{"compound": "Cu2CdGeS3Se", "space_group": "Cm", "system": "(010) surface, 11.7 Å film", "method": "PBEsol", "calculated direct band gap [eV]": 0.864}
{"compound": "ordered In0.6Al0.4P0.8As0.2", "space_group": "Imm2", "system": "(1 0 0) surface, 8.1 Å thick", "method": "HSE12", "calculated direct band gap [eV]": 2.568}
{"compound": "AlAg2BSe4", "space_group": "I-4", "method": "HSE06", "calculated direct band gap [eV]": 2.466}
{"compound": "α-MgLiN", "space_group": "F-43m", "method": "sX-LDA", "calculated direct band gap [eV]": 3.159, "measured": "MgLiN (alloy, Fm-3m): band gap 3.2 eV (photoacoustic spectroscopy)"}
{"compound": "WMoSSe3", "space_group": "P21/m", "system": "sheet, 1 layer", "method": "r2SCAN+D3(BJ)-ATM", "calculated direct band gap [eV]": 1.679}
{"compound": "ordered Cd0.8Hg0.2S", "space_group": "Imm2", "system": "(1 0 0) surface, 8.3 Å thick", "method": "HSE06", "calculated direct band gap [eV]": 2.389}
{"compound": "RhAsS", "space_group": "P213", "system": "(0 0 1) surface, 11.5 Å thick", "method": "HSE06", "calculated direct band gap [eV]": 0.914}
{"compound": "Cd2MgSSe2", "space_group": "P3m1", "system": "(11-20) surface, 3.9 Å thick", "method": "HSE06", "calculated direct band gap [eV]": 2.933}
{"compound": "InSbSe", "space_group": "Pm", "method": "HISS", "calculated direct band gap [eV]": 1.945, "harmonic mean of the directional hole effective masses [m0]": 0.862}
{"compound": "SnCdO3", "space_group": "P21/m", "system": "(0 1 0) surface, 6.5 Å thick", "method": "HSE06", "calculated direct band gap [eV]": 2.588, "measured": "bulk SnCdO3 (Pnma): band gap 3.0 eV (powder)"}
{"compound": "K2CsBr3", "space_group": "Immm", "system": "(0 1 0) surface, 6.9 Å thick", "method": "r2SCAN", "calculated direct band gap [eV]": 5.051}
{"compound": "AsP", "space_group": "P3m1", "system": "two-dimensional (2D) nanosheet, 2L", "method": "r2SCAN+D3(BJ)", "calculated direct band gap [eV]": 1.813, "measured": "bulk P0.5As0.5 (alloy, Cmce): band gap 0.26 eV (absorption edge from polarised infrared reflection)"}